First-principles data

DFT (PBEsol) run on tetragonal W₃P (tungsten phosphide) [I-42m, #121] finished: ΔEf = -0.2 eV/atom
r2SCAN meta-GGA run on TaTiWMo [Pmmn], -1.5% uniaxial strain along [100] finished: largest Ta–ligand distance in the first coordination shell = 2.810 Å, average lateral strain = 0.537 %
DFT (PBEsol) run on orthorhombic Ti₂CoNiSi₂ (titanium cobalt nickel silicide) [Amm2, #38], +3% biaxial strain in the (010) plane finished: volume per atom = 13 Å³ per atom
r2SCAN meta-GGA run on trigonal ordered Sc₀.₅Ga₀.₅N [P3m1, #156] finished: volume per atom = 13 Å³ per atom
SevenNet-l3i5 (machine-learned potential) run on IrSn2 [Fm-3m] finished: volume per atom = 22 Å³ per atom [measured: volume 21.22 Å³/atom (diffraction)]
HSE06@PBE run on tetragonal ordered Ga₀.₂₅In₀.₂₅Al₀.₅N [P4/mmm, #123], at 2 GPa finished: calculated direct band gap = 3.617 eV
PET-OMat-S (machine-learned potential) run on cubic CoCdCr₄O₈ (cobalt cadmium chromium oxide) [F-43m, #216] (remark: not the ground state) finished: volume per atom = 11 Å³ per atom
SevenNet-0 (machine-learned potential) run on trigonal TaRuCN [P3m1, #156] (remark: doubtful: it relaxed to a cell whose proportions differ from the given one's by over 8%) finished: volume per atom = 12 Å³ per atom